AsNiSb (space group P21/c); DFT-r2SCAN; ΔEf: -0.23 eV/atom
PdV2O6 (space group C2/m); DFT-r2SCAN; ΔEf: -2.05 eV/atom
CoMgO2 (space group P4/mmm); DFT (LDA) (remark: not the ground state; doubtful; without LO-TO splitting); highest Γ-point phonon frequency: 523 1/cm
O6Ta3W (space group R3); DFT-r2SCAN; mass density: 12.14 g/cm³; average nearest-neighbor distance: 2.100 Å; a: 4.813 Å; lattice parameter c: 16.83 Å; mean nearest-neighbour (NN) distance of tantalum for a coordination number of 6: 2.124 Å
AgAuZr2 (space group P4/mmm), in the unit cell of Zr2AuZn; AM05; density of electronic states g(E) within roughly 0.2 eV on either side of the Fermi level: 1.032 states/eV per atom; ⟨vF⟩: 4.575 10⁵ m/s
TiHf2Ga (space group P4/mmm); DFT-PBEsol; ρλ perpendicular to the c-axis: 12.54 10⁻¹⁶ Ω m²; ρ0λ along c: 13.14 10⁻¹⁶ Ω m²; ν_VRH: 0.268; longitudinal wave speed cL in a polycrystal: 4.365 km/s; polycrystalline shear wave velocity: 2.459 km/s; elastic Debye temperature θD: 310.3 K
Mg2Si (space group Fm-3m), at 1.5 GPa; PET-MAD-S 1.6 (machine-learned potential) (remark: without LO-TO splitting); highest Γ-point phonon frequency: 297 1/cm [experiment: Mg2Si (Fm-3m) at ambient pressure: highest zone-centre phonon 267 cm⁻¹ (at 300 K)]
WC-type molybdenum mononitride (space group P-6m2); DFT-HSE06 (remark: without LO-TO splitting); highest Γ-point phonon frequency: 523 1/cm
AsGaSSi (space group P3m1); rev-vdW-DF2; ΔEf: -0.37 eV/atom
Hg2Zn3Se4Te (space group R3m), at 2 GPa; MACE-MPA-0 (machine-learned potential); lowest zone-center optical phonon frequency (negative if imaginary): 14.60 1/cm
Si2TaTi (space group Pmc21); DFT-r2SCAN; calculated band gap: 0.00 eV
LaBiAl2O6 (space group R3), +2% biaxial strain in the (0001) plane; DFT-r2SCAN; energy relative to the unstrained structure: 11.71 meV/atom; direction-averaged in-plane stress σip (positive for tension): 8.258 GPa
GeNbPt (space group P63mc); DFT-PBEsol; stiffness matrix element C33: 199.9 GPa; stiffness matrix element C44: 60.81 GPa; direction-averaged Drude plasma frequency: 3.256 eV; intraband plasma energy for polarisation parallel to the basal plane: 3.243 eV; c-axis Drude plasma frequency: 3.284 eV; orientationally averaged ρλ figure of merit: 13.88 10⁻¹⁶ Ω m²
Al7AsP6 (space group R3m); PET-MAD-S 1.6 (machine-learned potential); stiffness matrix element C44: 40.85 GPa; ν_VRH: 0.253; empirical-model Hv: 6.982 GPa; longitudinal wave speed cL in a polycrystal: 7.389 km/s; polycrystalline shear wave velocity: 4.251 km/s; elastic Debye temperature θD: 510.7 K
ordered AgBr0.75I0.25 (space group I-42m); DFT-PBEsol; ΔEf: -0.37 eV/atom
AuNb2Pt (space group P4/mmm), in the unit cell of Nb2PtNi; rSCAN (remark: doubtful); density of electronic states g(E) within roughly 0.2 eV on either side of the Fermi level: 0.545 states/eV per atom; ⟨vF⟩: 5.325 10⁵ m/s
ordered Ga0.75Al0.25P0.25Sb0.75 (space group Amm2), in the unit cell of Ga3AlPAs3; DFT-r2SCAN; average nearest-neighbor distance: 2.375 Å; mean distance d_avg of the 4 nearest atoms from the Sb site: 2.480 Å
orthorhombic indium vanadate, [010], [001] shear strain component = +0.75%; evGW0@r²SCAN; calculated band gap: 5.97 eV
Cu2GeMgTe4 (space group I-42m); MS2; atomic volume: 27.8 A^3/atom
ordered CaSn0.5Ge0.5P2 (space group I-4); PET-MAD-S 1.6 (machine-learned potential); lowest zone-center optical phonon frequency (negative if imaginary): 62.78 1/cm
LuInOSe2 (space group P4/nmm), on the lattice of LaInOSe2; DFT-PBEsol; calculated band gap: 0.61 eV
ordered MgSe0.5Te0.5 (space group P4/mmm); MS2 (remark: doubtful); directionally averaged hole effective mass (harmonic mean): 0.378 m_e
Pd2Sn2Sr (space group I4/mmm); DFT-PBEsol (remark: without LO-TO splitting); highest Γ-point phonon frequency: 188 1/cm
K2Mg2Si2O7 (space group P-31m); DFT-r2SCAN (remark: without LO-TO splitting); highest Γ-point phonon frequency: 933 1/cm